{"formula": "phi-AgIn2", "case": "(110) biaxial strain, ε = -4.5%", "xc": "vdW-DF-cx", "volume per atom [Å3/atom]": 21.1, "measured": "unstrained AgIn2 (I4/mcm): volume 22.17 Å³/atom (diffraction)"}
{"formula": "BaCuFP", "sg": "P4/nmm", "case": "using the BaMnPF cell parameters", "xc": "DFT (LDA)", "near-Fermi-level density of states (DOS, window half-width ≈ 0.2 eV) [states/eV per atom]": 0.389}